With PBEsol, we obtain for Pd in Fm-3m an elastic constant C44 of 74.46 GPa, a Poisson's ratio (Hill average) of 0.385, a longitudinal speed of sound in a polycrystal of 4.745 km/s, a transverse speed of sound in a polycrystal of 2.054 km/s and an elastic Debye temperature of 283.1 K. Measurements on Pd (Fm-3m) find a C44 of 71.2 GPa (fcc, 0 K), a Poisson's ratio of 0.3893 (cubic, 298 K), a longitudinal speed of sound of 4540 m/s (fcc, 293 K), a transverse speed of sound of 1932 m/s (polycrystal, 293 K) and a Debye temperature of 274 K (compiled low-temperature limit).
Calculations on Y3C2Br in P-3m1 (-0.75% biaxial strain in the (0001) plane) with LDA (remark: without LO-TO splitting) yield a highest zone-center phonon of 554 cm⁻¹.